Calculated properties

Calculations on YSc2In3Se6 (C2/m, monoclinic) with r2SCAN meta-GGA yield a density ρ of 5.203 g cm⁻³, an average distance from each atom to its closest neighbor of 2.863 Å, a cell parameter a of 6.927 Å, a b of 11.98 Å, a unit-cell edge length c of 8.007 Å and a lattice angle β of the conventional cell of 106.7 °.
With r2SCAN meta-GGA, we obtain for CaZnBi (I4/mmm, tetragonal) a density ρ of 6.693 g cm⁻³, an average distance from each atom to its closest neighbor of 3.106 Å, a cell parameter a of 4.442 Å, a unit-cell edge length c of 15.82 Å and a mean Zn-site bond distance (CN = 12) of 3.182 Å.
Calculations on SrHfPt2 (P4/mmm, tetragonal) with r2SCAN meta-GGA yield a density ρ of 12.73 g cm⁻³, an average distance from each atom to its closest neighbor of 2.925 Å, a cell parameter a of 3.382 Å, a unit-cell edge length c of 7.484 Å and a mean Pt-site bond distance (CN = 5) of 2.816 Å.
Calculations on Co4ZrTaSi4 (Cmmm, orthorhombic) with r2SCAN meta-GGA yield a density ρ of 8.019 g cm⁻³, an average distance from each atom to its closest neighbor of 2.333 Å, a cell parameter a of 5.167 Å, a b of 9.619 Å, a unit-cell edge length c of 5.168 Å and an average distance d_avg from Zr to the 16 nearest atoms of 2.929 Å.
With DFT (PBEsol), we obtain for ScTi3N4 (Pm-3m, cubic) a density ρ of 5.240 g cm⁻³, an average distance from each atom to its closest neighbor of 2.132 Å, a cell parameter a of 4.264 Å and a mean Ti-site bond distance (CN = 6) of 2.132 Å.
Calculations on Cs2SrCdCl6 (Fm-3m, cubic) ((110)-plane biaxial strain: +0.8%) with r2SCAN meta-GGA yield a density ρ of 3.441 g cm⁻³, an average distance from each atom to its closest neighbor of 2.888 Å, a d_min(Cs–first shell) of 3.830 Å, a longest center-to-vertex distance in the Cs coordination polyhedron of 3.892 Å and a relative change in the (110) interplanar spacing of -0.728 %.
Calculations on Tl2PBi (I-42d, tetragonal) with r2SCAN meta-GGA yield a density ρ of 7.979 g cm⁻³, an average distance from each atom to its closest neighbor of 2.729 Å, a cell parameter a of 6.506 Å, a unit-cell edge length c of 12.76 Å and a mean Tl-site bond distance (CN = 4) of 2.808 Å.
Calculations on Ca4PSbBr2 (P2/m, monoclinic) with r2SCAN meta-GGA yield a density ρ of 3.314 g cm⁻³, an average distance from each atom to its closest neighbor of 2.981 Å, a cell parameter a of 7.535 Å, a b of 4.380 Å, a unit-cell edge length c of 7.637 Å and a lattice angle β of the conventional cell of 109.9 °.
With HSE06 hybrid DFT, we obtain for TlPS3 (Immm, orthorhombic) a density ρ of 4.086 g cm⁻³, an average distance from each atom to its closest neighbor of 2.278 Å, a cell parameter a of 7.102 Å, a b of 8.347 Å, a unit-cell edge length c of 9.093 Å and a mean Tl-site bond distance (CN = 10) of 3.561 Å. Experimentally, it has a = 6.892, b = 7.932, c = 9.019 Å (diffraction, on the paper's own axes).
Calculations on La2Co4B2SiGe (Amm2, orthorhombic) with r2SCAN meta-GGA yield a density ρ of 7.009 g cm⁻³, an average distance from each atom to its closest neighbor of 2.265 Å, a cell parameter a of 5.254 Å, a b of 5.253 Å, a unit-cell edge length c of 10.91 Å and an average distance d_avg from Ge to the 4 nearest atoms of 2.297 Å.
Calculations on SiPt (Pm-3m, cubic) with DFT (PBEsol) yield a density ρ of 13.11 g cm⁻³, an average distance from each atom to its closest neighbor of 2.638 Å, a cell parameter a of 3.046 Å and a mean Pt-site bond distance (CN = 4) of 2.638 Å. In the lab, SiPt (orthorhombic, Pnma) shows a density of 12.4 g/cm³ (298 K).
Calculations on ScRhCuZn (F-43m, cubic) with r2SCAN meta-GGA yield a density ρ of 7.802 g cm⁻³, an average distance from each atom to its closest neighbor of 2.675 Å, a cell parameter a of 6.177 Å and a mean Zn-site bond distance (CN = 8) of 2.675 Å.
With r2SCAN meta-GGA, we obtain for AgPd5Al4 (P4/mmm, tetragonal) a density ρ of 8.526 g cm⁻³, an average distance from each atom to its closest neighbor of 2.623 Å, a cell parameter a of 3.014 Å, a unit-cell edge length c of 16.04 Å and a mean Ag-site bond distance (CN = 14) of 2.972 Å.
With r2SCAN meta-GGA, we obtain for Ag2SiSe3 (Imm2, orthorhombic) a density ρ of 5.395 g cm⁻³, an average distance from each atom to its closest neighbor of 2.399 Å, a cell parameter a of 3.882 Å, a b of 12.08 Å, a unit-cell edge length c of 6.312 Å and a mean Ag-site bond distance (CN = 4) of 2.650 Å.
Calculations on Sc4In2GaN7 (R3m, rhombohedral) with r2SCAN meta-GGA yield a density ρ of 5.979 g cm⁻³, an average distance from each atom to its closest neighbor of 2.236 Å, a cell parameter a of 3.199 Å, a unit-cell edge length c of 54.25 Å and a mean Ga-site bond distance (CN = 6) of 2.186 Å.
With HSE06 hybrid DFT, we obtain for MnSc2S2Se2 (P1, triclinic) a density ρ of 3.130 g cm⁻³, a cell parameter a of 5.744 Å, a b of 5.802 Å, a unit-cell edge length c of 7.098 Å and a mean Sc-site bond distance (CN = 4) of 2.508 Å.
Calculations on Li2ScO2F (P-3m1) with r2SCAN meta-GGA yield a density ρ of 3.166 g cm⁻³, an average distance from each atom to its closest neighbor of 2.091 Å, a cell parameter a of 3.061 Å, a unit-cell edge length c of 7.100 Å and a mean Sc-site bond distance (CN = 6) of 2.104 Å.
Calculations on Ba2SrPbTe2S2 (P2/m, monoclinic) with r2SCAN meta-GGA yield a density ρ of 5.211 g cm⁻³, an average distance from each atom to its closest neighbor of 3.237 Å, a cell parameter a of 8.048 Å, a b of 4.625 Å, a unit-cell edge length c of 8.087 Å and a lattice angle β of the conventional cell of 109.8 °.
With r²SCAN+D3(BJ), we obtain for CuAuS4Cl2 (C2, monoclinic) a density ρ of 4.091 g cm⁻³, an average distance from each atom to its closest neighbor of 2.110 Å, a cell parameter a of 10.91 Å, a b of 8.114 Å, a unit-cell edge length c of 4.215 Å and a lattice angle β of the conventional cell of 91.47 °.
Calculations on Nb4PdAg (Cmmm) with r2SCAN meta-GGA yield a density ρ of 9.459 g cm⁻³, an average distance from each atom to its closest neighbor of 2.784 Å, a cell parameter a of 3.505 Å, a b of 13.57 Å, a unit-cell edge length c of 4.327 Å and a mean Nb-site bond distance (CN = 12) of 2.927 Å.
Calculations on Rb2ZrCl4Br2 (I4/mmm, tetragonal) with r2SCAN meta-GGA yield a density ρ of 3.309 g cm⁻³, an average distance from each atom to its closest neighbor of 2.773 Å, a cell parameter a of 7.335 Å, a unit-cell edge length c of 10.52 Å and a mean Zr-site bond distance (CN = 6) of 2.526 Å.
Calculations on Au2AlGaS4 (I-4) with r2SCAN meta-GGA yield a density ρ of 6.123 g cm⁻³, an average distance from each atom to its closest neighbor of 2.331 Å, a cell parameter a of 5.638 Å, a unit-cell edge length c of 10.56 Å and a mean Au-site bond distance (CN = 4) of 2.514 Å.
Calculations on NbMo2Pt (Ama2) with r2SCAN meta-GGA yield a density ρ of 12.38 g cm⁻³, an average distance from each atom to its closest neighbor of 2.586 Å, a cell parameter a of 5.024 Å, a b of 7.161 Å, a unit-cell edge length c of 7.154 Å and a mean Nb-site bond distance (CN = 14) of 2.939 Å.
With r2SCAN meta-GGA, we obtain for Li6Cl2I3Br (P1, triclinic) a density ρ of 2.933 g cm⁻³, an average distance from each atom to its closest neighbor of 2.490 Å, a cell parameter a of 7.295 Å, a b of 7.302 Å, a unit-cell edge length c of 7.383 Å and an average distance d_avg from I to the 4 nearest atoms of 2.758 Å.
With DFT (PBEsol), we obtain for CsCl-type LuZn a density ρ of 9.849 g cm⁻³, an average distance from each atom to its closest neighbor of 2.975 Å, a cell parameter a of 3.435 Å and a mean Lu-site bond distance (CN = 8) of 2.975 Å. As measured, LuZn (Pm-3m) has a = 3.491 Å (CsCl type, 298 K).
With DFT (PBEsol), we obtain for VCu (Pmma) a density ρ of 7.883 g cm⁻³, an average distance from each atom to its closest neighbor of 2.433 Å, a cell parameter a of 4.221 Å, a b of 2.433 Å, a unit-cell edge length c of 4.696 Å and a mean Cu-site bond distance (CN = 12) of 2.578 Å.
Calculations on B2Al2NAsP2 (C2, monoclinic) with HSE06 hybrid DFT yield a density ρ of 3.448 g cm⁻³, an average distance from each atom to its closest neighbor of 1.851 Å, a cell parameter a of 10.15 Å, a b of 4.890 Å, a unit-cell edge length c of 4.921 Å and a lattice angle β of the conventional cell of 116.7 °.
With HSE06 hybrid DFT, we obtain for ordered Mg0.25Cd0.75Te (P-4m2, tetragonal) a density ρ of 5.180 g cm⁻³, an average distance from each atom to its closest neighbor of 2.825 Å, a cell parameter a of 4.628 Å, a unit-cell edge length c of 13.05 Å and a mean Cd-site bond distance (CN = 4) of 2.841 Å.
Calculations on Co2ZnSn (Fm-3m, cubic) ((110)-plane biaxial strain: +2.4%) with r2SCAN meta-GGA yield a density ρ of 9.214 g cm⁻³, an average distance from each atom to its closest neighbor of 2.565 Å, a d_min(Co–first shell) of 2.559 Å, a longest center-to-vertex distance in the Co coordination polyhedron of 2.652 Å and a relative change in the (110) interplanar spacing of -1.698 %.
Calculations on ordered MgSe0.25Te0.75 (I-42m, tetragonal) with r2SCAN meta-GGA yield a density ρ of 3.655 g cm⁻³, an average distance from each atom to its closest neighbor of 2.674 Å, a cell parameter a of 6.338 Å, a unit-cell edge length c of 12.64 Å and a mean Mg-site bond distance (CN = 4) of 2.745 Å.
With r2SCAN meta-GGA, we obtain for Ga4PN2Sb (P-4m2, tetragonal) a density ρ of 5.571 g cm⁻³, an average distance from each atom to its closest neighbor of 2.145 Å, a cell parameter a of 3.573 Å, a unit-cell edge length c of 10.73 Å and a mean distance between the Ga site and its first-shell neighbors of 2.128 Å.
Calculations on CaCdC4N4S4 (C2, monoclinic) with HSE06 hybrid DFT yield a density ρ of 2.139 g cm⁻³, an average distance from each atom to its closest neighbor of 1.476 Å, a cell parameter a of 14.75 Å, a b of 5.592 Å, a unit-cell edge length c of 7.288 Å and a mean Cd-site bond distance (CN = 8) of 2.720 Å.